Computed values

crystal	space group	system	method	remark	result	observed
NaGdSSe	R3m	-	DFT-PBEsol	-	net spin moment 1.75 μB/atom	-
ZrTiGeSi3	C2	-	DFT-PBE	-	unit-cell parameter a 5.027 angstrom; lattice constant b 8.598 angstrom; c lattice constant 5.086 angstrom; ρ_calc 5.139 g/cm^3; average nearest-neighbor distance 2.629 angstrom; conventional unit cell angle β 119.5 degrees	-
Ta₂BaLi₂O₇	#139	V(Li)⁰, 24-atom cell, from the pure elements	DFT-PBEsol	-	formation enthalpy 4.96 eV	-
rutile-type SiO₂(001)	-	4.0 Å film	PBE+D3(BJ)	-	conduction band minimum below the vacuum level 4.97 eV	SiO2 (phase not stated): electron affinity = 0.9 eV
AlIn₂As₂Sb	#156	-	DFT-PBEsol	-	V/N 28.3 Å^3/atom	-
gamma-Ge₃N₄	#227	V(Ge)⁰ (4-fold site), 28-atom cell	DFT-PBE	-	theoretical largest energy gap near the Fermi level 1.476 eV; theoretical energy gap between occupied and unoccupied states 0.285 eV	-
Ba2BiTaO6	I4/m	neutral O vacancy (5-fold site), 30-atom cell	DFT-PBE	-	theoretical largest energy gap near the Fermi level 1.168 eV; theoretical energy gap between occupied and unoccupied states 1.168 eV	Ba2BiTaO6 (R-3): band gap = 3.2 eV (film, 40 nm, optical absorption)
InAl3O6	Cm	-	DFT-PBE	-	hole effective mass (harmonic mean over directions) 3.070 m_0	-
Cs₂O(001)	#58	10.5 Å film	HSEsol	-	ionization potential (IP) 2.18 eV	-
Al2NP	P3m1	(11-20) surface, 8.6 Å film	DFT-r2SCAN	-	specific surface energy 0.39 J/m²	-
Fe3Co2Ni	P-3m1	-	DFT-PBE	-	bulk modulus 184 GPa	-
Mg3I5Cl	P31m	-	PET-OMAD-S+D3(BJ) (machine-learned potential)	-	bulk modulus 21 GPa	-
MoW₂Ta(010)	#35	11.3 Å film	EAM (force field)	-	specific surface energy 2.33 J/m²	-
chalcopyrite SnZnP₂(110)	-	4.0 Å film	DFT-PBEsol	-	ionization potential (IP) 5.39 eV	SnZnP2 (I-42d): ionisation energy = 5.2 eV
MoTaSe₃Te	#156	-	rSCAN	doubtful	electronic density of states near the Fermi level (within about 0.4 eV) 0.407 states/eV per atom	-
MgGeN2	P3m1	Sn substituting for Ge, 1 in 9	DFT-HSE06	-	theoretical largest energy gap near the Fermi level 1.336 eV; theoretical energy gap between occupied and unoccupied states 1.336 eV	MgGeN2 (Pna21): band gap = 4.28 eV (film, optical transmittance)
KRbAu2	Fm-3m	(110) surface, 14.5 Å film	DFT-PBE	-	theoretical Eg (direct) 0.574 eV	-
TiSrO₃	#99	V(Sr)⁰, 40-atom cell, from the pure elements	MACE-MPA-0 (machine-learned potential)	-	formation enthalpy 7.71 eV	-
rock-salt MgSe	Fm-3m	(001) surface, 8.2 Å film	DFT-r2SCAN	-	specific surface energy 0.42 J/m²	-
Ti	Fm-3m	(110) surface, 18.6 Å film	DFT-PBE	-	electronic density of states near the Fermi level (within about 0.2 eV) 1.613 states/eV per atom	-
Ni2Pt4GeSi5	Pm	-	DFT-r2SCAN	doubtful: it includes the strain energy of another functional's geometry	ΔH_mix relative to Ni₆GeSi₅ (Pm) and Pt₆GeSi₅ (Pm) 32.93 meV atom⁻¹	-
MgBe3O4	Cm	-	DFT-r2SCAN	doubtful	hole effective mass (harmonic mean over directions) 1.660 m_0	-
zinc-blende CdSe	-	-	PET-MAD-S 1.6+D3(BJ) (machine-learned potential)	-	bulk modulus 50 GPa	CdSe (P63mc): bulk modulus = 53 GPa
CrMoC₂	#164	-	rev-vdW-DF2	doubtful: it includes the strain energy of another functional's geometry	formation enthalpy -0.01 eV atom⁻¹	-
BiInPd₂Au₄	#123	-	PET-MAD-S 1.6 (machine-learned potential)	-	V/N 18.5 Å^3/atom	-
O3-type CoNaO₂	-	V(Co)⁰, 28-atom cell	DFT-PBE	-	average outward relaxation of the first-neighbor shell around the defect 0.218 angstrom; max. displacement of host atoms 0.234 angstrom	-
NiPS₄	#12	2D sheet, 1 layer	r2SCAN+rVV10	-	electronic density of states near the Fermi level (within about 0.2 eV) 0.267 states/eV per atom; largest local magnetic moment (spin contribution) 0.863 μ_B	-
ZnCs₂Br₄	#62	Te(Br) (site 3 of 3), 1 in 16	DFT-PBE	-	total spin moment per cell 1.002 μ_B; largest local magnetic moment (spin contribution) 0.425 μ_B	-
W₂Si₃Ge(010)	#38	9.1 Å film	DFT-PBE	doubtful: it includes the strain energy of another functional's geometry	specific surface energy 2.06 J/m²	-
wurtzite CdS	P63mc	under +0.75% of biaxial strain in the (0001) plane	DFT-PBE	-	unit-cell parameter a 4.235 angstrom; c lattice constant 6.796 angstrom	unstrained CdS (P63mc): a = 5.83 Å
Ga2SeS	P3m1	sheet, 4 layers	DFT-HSE06	-	theoretical band-gap energy 2.25 eV	-
AlSc₂N₃	#10	-	rSCAN	-	formation enthalpy -1.86 eV atom⁻¹	-